Calculated properties

Compound	Space group	System	expt.	Theory	Remark	Result
ferrite (iron)	-	-	volume = 11.78 Å³/atom (diffraction)	SevenNet-l3i5 (machine-learned potential)	-	volume 11.5 Å³/atom
ordered PtGe0.5Si0.5	Pmc21	(001) in-plane biaxial strain of -0.75%	-	DFT (PBE)	-	longest distance from Pt to its first shell of neighbours 3.006 Å; strain normal to the (001) plane 0.821 %
WHfSi2	P-6m2	in the unit cell of WTiSi2	-	DFT (PBE)	without LO-TO splitting	highest zone-center phonon 441 cm-1
cubic zirconium nitride	-	-	bulk modulus = 216 GPa (single crystal, from measured single-crystal elastic constants)	DFT (r2SCAN)	-	bulk modulus 264 GPa
YBaCuRuO5	P4mm	+0.8% biaxial strain in the (001) plane	-	DFT (PBEsol)	doubtful	largest spin moment on one atom 0.359 μB
Ag2CuAl	P4/mmm	-	-	MACE-MPA-0 (machine-learned potential)	-	lowest optical phonon at the zone centre (negative if imaginary) 80.52 cm⁻¹
CsCl-type LaHg	-	-	a = 3.837 Å (B2 type, X-ray diffraction)	DFT (PBEsol)	-	density 9.900 g/cm³; mean distance to the nearest neighbour 3.332 Å; lattice constant a 3.847 Å; mean distance from the Hg site to its 8 nearest neighbours 3.332 Å
ZnGeSn2N4	I-4	(001) in-plane biaxial strain of -0.8%	-	DFT (PBE)	-	density of states within about 0.2 eV of the Fermi level 0.169 states/eV per atom
GeSiO3	Pm-3m	-	-	DFT (r2SCAN)	-	shear modulus (Hill average) 143.2 GPa; Young's modulus (Hill average) 359.6 GPa; elastic constant C11 356.2 GPa; elastic constant C12 190.2 GPa; elastic constant C44 206.2 GPa
ordered Ba0.5Sr0.5TiO3	Fm-3m	(001) in-plane biaxial strain of -1.5%	-	PET-OMAD-S (machine-learned potential)	-	volume 11.9 Å³/atom
ScPb2NbO6	Pmm2	-	-	DFT (PBE)	doubtful	electron effective mass 0.79 m_e
alpha-cesium chloride	-	(001) in-plane biaxial strain of +0.75%	unstrained CsCl (cubic, Pm-3m): density = 3.99 g/cm³	DFT (PBEsol)	-	density 4.096 g/cm³; mean distance to the nearest neighbour 3.539 Å; shortest distance from Cl to its first shell of neighbours 3.539 Å; longest distance from Cl to its first shell of neighbours 3.539 Å; strain normal to the (001) plane -0.351 %
ordered In0.5Ga0.5S0.5Te0.5	Pmn21	[100] axis strained uniaxially by +1.5%	-	revPBE+D3(BJ)	-	hole mass (harmonic mean over directions) 0.368 m_e
TaNb2P3	P-3m1	-	-	MACE-MPA-0 (machine-learned potential)	without LO-TO splitting	highest zone-center phonon 343 cm-1
HfMoSe3Te	P3m1	+1.12% shear deformation between [11-20] and [0001]	-	rev-vdW-DF2	-	density of states within about 0.2 eV of the Fermi level 0.376 states/eV per atom; energy relative to the unstrained cell 0.080 meV/atom; shear stress 0.108 GPa
PdCd2Al	Pm	-	-	WC	-	density of states within about 0.2 eV of the Fermi level 0.356 states/eV per atom
ordered CrZr0.5Ti0.5N2	Pmm2	-	-	DFT (PBEsol)	-	magnetic moment 0.53 μB/atom
ordered Fe2Si0.25Ge0.75	P-6m2	at 2.5 gigapascals	-	DFT (PBEsol)	-	volume 11.3 Å³/atom
SrCaFe2O6	P4/mmm	-	-	TPSS	doubtful: it includes the strain energy of another functional's geometry	formation energy -2.03 eV/atom
TiMo2SnS8	C2/m	(001) in-plane biaxial strain of +1.6%	-	PET-OMat-S (machine-learned potential)	-	energy relative to the unstrained cell 3.470 meV/atom; mean in-plane stress, positive in tension 1.620 GPa
Cd2AsCl	P3m1	-	-	DFT-LDA	-	bulk modulus 37 GPa
CoWP	Pnma	+1% uniaxial strain along [010]	-	WC	-	density of states within about 0.4 eV of the Fermi level 0.598 states/eV per atom
Fe4Co5Pt	Cmmm	[001] axis strained uniaxially by +1%	-	EAM (force field)	-	energy relative to the unstrained cell 0.631 meV/atom; uniaxial stress, positive in tension 1.769 GPa
calcite-type vanadium borate	R-3c	(0001) in-plane biaxial strain of -0.5%	unstrained VBO3 (R-3c): net moment = 0.362 μB/atom (from static magnetisation)	SCAN	-	magnetic moment 0.40 μB/atom
WPtS4	P2/m	-	-	r2SCAN+rVV10	-	density of states within about 0.2 eV of the Fermi level 0.426 states/eV per atom
delta-GaSe	P63mc	-	volume = 24.41 Å³/atom (diffraction)	r2SCAN+D3(BJ)-ATM	-	volume 24.8 Å³/atom
W2TeO9	Imma	Imma site ordering, fraction of unlike pairs = 67%	-	DFT (PBEsol)	doubtful: it includes the strain energy of another functional's geometry	formation energy -1.77 eV/atom
CdZnTe2	R3m	-	-	RPBE	doubtful: it includes the strain energy of another functional's geometry	formation energy -0.49 eV/atom
thallium hexachlorostannate	Fm-3m	+1.6% biaxial strain parallel to (110), zero out-of-plane strain	-	DFT (PBE)	doubtful	hole mass (harmonic mean over directions) 1.923 m_e
ordered Cd0.5Mg0.5S0.5Se0.5	P3m1	(11-20) in-plane biaxial strain of +1%	-	DFT (PBEsol)	-	electron effective mass 0.16 m_e
ordered Sn0.2Si0.3Ge0.5	Cm	(100) in-plane biaxial strain of -1.2%	-	PET-OMAD-S (machine-learned potential)	-	volume 23.5 Å³/atom
ordered In0.5Al0.5Sb	P-4m2	-	-	DFT (PBE)	without LO-TO splitting	highest zone-center phonon 302 cm-1